Computed values

Crystal	Symmetry	System	Theory	Remark	Result	measured
Sn5C	No. 119	-	OFR2	-	D(E) averaged from about 0.2 eV below to about 0.2 eV above EF 0.327 states/eV per atom	-
Sc2Pd2LiAu	Amm2	-	HSE12s	-	volume 17.4 Å^3/atom	-
Mg2ZnCdTi2O8	No. 44	-	SevenNet-l3i5 (machine-learned potential)	without LO-TO splitting	highest optical phonon frequency at Γ 694 cm-1	-
LiGeP	P3m1	-	r²SCAN	-	volume 19.0 Å^3/atom	-
Pt4Ag6LiAu	No. 139	-	r²SCAN	without LO-TO splitting	highest optical phonon frequency at Γ 306 cm-1	-
CdI2-type SiS2	-	-	PBEsol+D3(BJ)	doubtful: it includes the strain energy of another functional's geometry	total-energy difference E − E_I-42d -72.11 meV atom⁻¹	-
RbPBr6	No. 12	-1.5% biaxial strain in the (001) plane	r²SCAN	-	lowest Γ-point phonon frequency excluding acoustic modes (imaginary reported as negative) 18.96 cm-1	-
Be2Zn3S3Te2	No. 160	-	PET-MAD-S 1.6 (machine-learned potential)	-	c44 31.51 GPa; ν_VRH 0.269; aggregate compressional wave velocity VP 4.958 km/s; transverse acoustic velocity vT in polycrystalline form 2.786 km/s; θD from elastic constants 335.4 K	-
BaTa2P2	No. 139	-	r²SCAN	-	bulk resistivity at room temperature 24.2 μΩ·cm	-
CaN2	No. 139	on the lattice of SrN2	HSE	-	D(E) averaged from about 0.2 eV below to about 0.2 eV above EF 0.391 states/eV per atom; Fermi-surface average of vF 6.023 10⁵ m/s	-
MnPtH6	R-3	-	GGA-PBEsol	-	θD from elastic constants 277.4 K	-
CsKS	No. 131	on the lattice of CsRbS	mBJ	-	calculated band-gap energy 4.14 eV	-
PtAu3	C2/m	-	HSE	-	volume 16.9 Å^3/atom	-
RbBe2BO3F2	No. 155	on the lattice of KBe2BO3F2	HSE06@PBE	-	calculated band-gap energy 8.28 eV	unstrained RbBe2BO3F2 (R32): optical gap = 7.75 eV (UV absorption edge)
Al2GaB6	No. 166	-	LDA	without LO-TO splitting	highest optical phonon frequency at Γ 962 cm-1	-
Cs2SrMgI2Br4	I4/mmm	on the lattice of Cs2CaMgI2Br4	r²SCAN	without LO-TO splitting	highest optical phonon frequency at Γ 252 cm-1	-